Calculated properties

| Crystal | Symmetry | Case | Theory | Result | lab value |
|---|---|---|---|---|---|
| ordered TiGe0.5Si1.5 | P2 | - | DFT-PBEsol | unit-cell parameter a 4.814 Å; b-axis lattice constant 8.271 Å; unit-cell parameter c 4.910 Å; angle between the a and c axes of the conventional cell 119.3 ° | - |
| Hf3ReS8 | P-6m2 | In substituting for Hf (site 1 of 2), 1 in 9 | PBE+D3(BJ) | unit-cell parameter a 3.432 Å; unit-cell parameter c 23.81 Å; ⟨d_NN⟩ (dopant site, 6-fold coordination) 2.636 Å; volumetric strain based on volume per atom -0.278 % | - |
| HfNbO4 | P-4m2 | Zr substituting for Hf, 1 in 4 | DFT-PBEsol | unit-cell parameter a 3.547 Å; unit-cell parameter c 5.043 Å; ⟨d_NN⟩ (dopant site, 4-fold coordination) 2.085 Å; volumetric strain based on volume per atom 0.354 % | - |
| SiGe7 | Amm2 | B substituting for Ge (site 2 of 5), 1 in 28 | DFT-PBE | unit-cell parameter a 4.006 Å; b-axis lattice constant 8.015 Å; unit-cell parameter c 11.30 Å; ⟨d_NN⟩ (dopant site, 4-fold coordination) 2.156 Å; volumetric strain based on volume per atom -3.553 % | - |
| Ni3Fe | I4/mmm | Zn substituting for Fe, 12.5% Zn | DFT-PBE | unit-cell parameter a 3.547 Å; unit-cell parameter c 7.084 Å; ⟨d_NN⟩ (dopant site, 12-fold coordination) 2.532 Å; volumetric strain based on volume per atom 0.389 % | - |
| 2H-MoS2 | P63/mmc | W atom occupying a Mo lattice site, under +2.4% of biaxial strain in the (0001) plane, 1 in 8 | PBE+D3(BJ) | unit-cell parameter a 3.224 Å; unit-cell parameter c 11.98 Å; ⟨d_NN⟩ (dopant site, 6-fold coordination) 2.416 Å; volumetric strain based on volume per atom 0.054 % | - |
| Au | Fm-3m | - | DFT-PBE | unit-cell parameter a 4.156 Å; density ρ 18.23 g cm⁻³; mean nearest-neighbour distance 2.938 Å; shortest interatomic distance d_min 2.938 Å | a = 4.078 Å (fcc), density 19.3 g/cm³ (native gold) |
| In5Al2As5Sb2 | R3m | Si substituting for Al (next to 1 As and 3 Sb), 16.7% Si | DFT (r2SCAN) | unit-cell parameter a 4.342 Å; unit-cell parameter c 73.96 Å; ⟨d_NN⟩ (dopant site, 4-fold coordination) 2.578 Å; volumetric strain based on volume per atom 0.183 % | - |
| La2Cu2In | P4/mbm | - | DFT-PBE | unit-cell parameter a 7.912 Å; unit-cell parameter c 3.931 Å; density ρ 7.013 g cm⁻³; mean nearest-neighbour distance 2.881 Å; shortest interatomic distance d_min 2.593 Å | a = 7.808, c = 4.001 Å (diffraction) |
| LaCuSbO | P4/nmm | Ge atom occupying a Sb lattice site, 12.5% Ge | DFT-PBE | unit-cell parameter a 4.193 Å; unit-cell parameter c 9.261 Å; ⟨d_NN⟩ (dopant site, 4-fold coordination) 2.414 Å; volumetric strain based on volume per atom -2.447 % | - |
| SnGeP4O14 | P1 | - | DFT-PBE | unit-cell parameter a 5.009 Å; b-axis lattice constant 6.794 Å; unit-cell parameter c 8.460 Å | - |
| In2NAs | P3m1 | - | DFT-PBEsol | unit-cell parameter a 3.878 Å; unit-cell parameter c 19.56 Å | - |
| HfTaSi | Ima2 | - | DFT-PBEsol | unit-cell parameter a 5.108 Å; b-axis lattice constant 6.302 Å; unit-cell parameter c 6.291 Å; density ρ 12.71 g cm⁻³; mean nearest-neighbour distance 2.639 Å; shortest interatomic distance d_min 2.554 Å | - |
| FeCo3 | P4/mmm | - | DFT (r2SCAN) | unit-cell parameter a 2.471 Å; unit-cell parameter c 7.261 Å | - |
| BaFe2PAs | I4mm | - | DFT-PBEsol | unit-cell parameter a 3.844 Å; unit-cell parameter c 12.33 Å; density ρ 6.468 g cm⁻³; mean nearest-neighbour distance 2.438 Å; shortest interatomic distance d_min 2.186 Å | - |
| In7As4Sb3 | P1 | Si substituting for Sb (site 1 of 2), 1 in 6 | DFT (r2SCAN) | unit-cell parameter a 6.266 Å; b-axis lattice constant 7.673 Å; unit-cell parameter c 9.883 Å; ⟨d_NN⟩ (dopant site, 4-fold coordination) 2.593 Å; volumetric strain based on volume per atom -2.087 % | - |
| RuNiSi4 | P4/mmm | Au atom occupying a Ru lattice site, 1 in 4 | DFT-PBEsol | unit-cell parameter a 3.899 Å; unit-cell parameter c 5.593 Å; ⟨d_NN⟩ (dopant site, 8-fold coordination) 2.536 Å; volumetric strain based on volume per atom 2.053 % | - |
| ScAl3 | P4/mmm | under -1.5% of biaxial strain in the (001) plane | DFT-PBE | unit-cell parameter a 4.044 Å; unit-cell parameter c 4.132 Å | - |
| Ga3Nb3N8 | P-6 | Cd atom occupying a Ga lattice site, 1 in 6 | DFT (LDA) | unit-cell parameter a 8.482 Å; unit-cell parameter c 3.278 Å; ⟨d_NN⟩ (dopant site, 4-fold coordination) 2.148 Å; volumetric strain based on volume per atom 2.344 % | - |
| ordered In0.5Ga0.5Bi | P-4m2 | Zn atom occupying a Ga lattice site, 12.5% Zn | DFT-PBEsol | unit-cell parameter a 4.766 Å; unit-cell parameter c 4.810 Å; ⟨d_NN⟩ (dopant site, 12-fold coordination) 3.374 Å; volumetric strain based on volume per atom -0.403 % | - |
| MgS | P63mc | Cu atom occupying a Mg lattice site (site 1 of 2), 1 in 16 | DFT (r2SCAN) | unit-cell parameter a 3.988 Å; unit-cell parameter c 13.02 Å; ⟨d_NN⟩ (dopant site, 4-fold coordination) 2.347 Å; volumetric strain based on volume per atom -1.215 % | - |
| ordered Si0.75Ge0.25O2 | C2 | - | DFT-PBE | unit-cell parameter a 7.187 Å; b-axis lattice constant 7.179 Å; unit-cell parameter c 7.086 Å | - |
| Ge5C | P-62m | As atom occupying a C lattice site, 25% As | DFT-PBE | unit-cell parameter a 6.728 Å; unit-cell parameter c 6.291 Å; mean nearest-neighbor distance d_NN of the dopant site 2.022 Å; volumetric strain based on volume per atom 6.834 % | - |
| SnSSe | P3m1 | P atom occupying a S lattice site (site 2 of 2), 1 in 8 | PBE+D3(BJ) | unit-cell parameter a 3.778 Å; unit-cell parameter c 11.35 Å; ⟨d_NN⟩ (dopant site, 3-fold coordination) 2.618 Å; volumetric strain based on volume per atom -2.575 % | - |